When Co3Pt2Al3 in R-3m is calculated with r2SCAN meta-GGA, the magnetic moment is 0.67 Bohr magnetons per atom. We ran DFT (PBEsol) on B$_{3}$AlP$_{3}$As in No. 25 and found that its density of states within about 0.2 eV of the Fermi energy is 0.103 states/eV per atom, its Voigt–Reuss–Hill shear modulus is 82.81 GPa, its Hill-averaged Young's modulus is 205.2 GPa, its Poisson's ratio (Hill) is 0.239, its Vickers hardness predicted by an empirical model is 12.51 GPa and its aggregate compressional wave velocity V$_{P}$ is 8.454 km s⁻¹. When Ca3Mg6BiSb2As3 in P31m is calculated with HSE06 hybrid DFT, the ρ$_{calc}$ is 4.005 g/cm^3, the average nearest-neighbour interatomic distance is 2.807 Å, the lattice parameter a is 7.828 Å, the c lattice constant is 7.371 Å and the avg. NN distance at the Bi site (7 neighbors) is 3.027 Å. We ran r2SCAN meta-GGA on Fe$_{3}$GeN in No. 63 and found that its magnetic moment is 1.02 Bohr magnetons per atom. In experiments on unstrained FeB (Pnma), the volume is 8.23 Å³/atom (300 K, diffraction). We ran r²SCAN+rVV10 on FeB in No. 187 (ε_[1-100] = +1.5%, uniaxial) and found that its cell volume per atom is 8.0 Å3/atom. We ran DFT (PBEsol) on CoCuAl in No. 74 and found that its formation enthalpy is 0.06 eV/atom. When CdSnAs$_{2}$ in No. 31 is calculated with MS-PBEl, the density of states within about 0.4 eV of the Fermi energy is 0.088 states/eV per atom. When TiW5 in C2/m is calculated with PET-OMAD-S (machine-learned potential), the cell volume per atom is 15.6 Å3/atom.